Computed values

Calculations on GaAlP2 (Cm, #8) with r2SCAN meta-GGA (remark: doubtful) yield an electron band mass of 0.25 m0.

With PBE+D3(BJ), we obtain for BiYO2Te (I4mm, #107) (uniaxial [100] strain of +2.4%, laterally clamped) a strain energy of 5.277 meV atom⁻¹ and a σ_uniaxial (tensile > 0) of 3.761 GPa.

Calculations on GaNbCS (R3m, #160) with PET-OMat-S (machine-learned potential) yield an atomic volume of 14.1 Å³ per atom.

Calculations on antifluorite Na2Se (Fm-3m, #225) with DFT (PBEsol) yield an atomic volume of 26.0 Å³ per atom. In experiments on it, the volume is 26.31 Å³/atom (diffraction).

Calculations on Nb2CN (P3m1, #156) with WC (remark: doubtful: it includes the strain energy of another functional's geometry) yield a formation energy of -0.41 eV atom⁻¹.

Calculations on delta′-LiAl3 (Pm-3m, #221) with DFT (PBE) yield a lowest zone-center optical phonon frequency (negative if imaginary) of 207.9 cm-1.

Calculations on Ca5ZnO6 (P-6m2, #187) (under biaxial strain of -1.5% in the (0001) plane) with HSE06@PBE yield a computed band gap of 3.86 eV.

Calculations on W with PW91 yield an atomic volume of 16.1 Å³ per atom. Experimentally, W (Im-3m) has a volume of 15.85 Å³/atom (diffraction).

Calculations on TiHfCN (P4/mmm, #123) (under biaxial strain of +2% in the (001) plane) with PET-MAD-S 1.6 (machine-learned potential) yield an atomic volume of 11.4 Å³ per atom.

Calculations on tetragonal PbTiO3 (P4mm, #99) with DFT (PBEsol) (remark: doubtful; without LO-TO splitting) yield an ω_max(Γ) of 652 cm-1. In experiments on it, the highest zone-centre phonon is 794 cm⁻¹ (tetragonal, single crystal, A1(LO3) mode, Raman).

With DFT (PBEsol), we obtain for Ni2NBr (P-6m2, #187) (at p = 10 GPa) a DOS within ~0.2 eV of E_F of 1.008 states/eV per atom, a Fermi velocity averaged over the Fermi surface of 2.286 10⁵ m/s, a spin polarisation of the electronic states near the Fermi level of 2.92 % and a maximum site-projected spin moment of 0.100 μB.

With LAK, we obtain for a sheet of Bi2S3 an electron affinity χ of 5.16 eV.

Calculations on Pt4SiGe3 (Pm, #6) with DFT (PBE) yield a smallest first-neighbour distance of silicon of 2.376 angstrom and a longest center-to-vertex distance in the Si coordination polyhedron of 2.555 angstrom.

Calculations on InAlAsP (Pmm2, #25) (-1% [100] uniaxial strain) with DFT (PBE) yield an atomic volume of 24.7 Å³ per atom.

With DFT (PBE), we obtain for Cd2Sn2S3Te (Pmmm) a cell parameter a of 4.082 angstrom, a b of 5.954 angstrom, a c-axis lattice parameter of 8.169 angstrom, a volumetric mass density of 5.738 g/cm³, an average nearest-neighbor distance of 2.851 angstrom and a smallest first-neighbour distance of tellurium of 2.977 angstrom.

With DFT (PBE), we obtain for LuScTa2O8 (P2, #3) (under biaxial strain of +0.8% in the (001) plane) a longest center-to-vertex distance in the O coordination polyhedron of 2.291 angstrom and an out-of-plane strain normal to (001) of -0.661 %.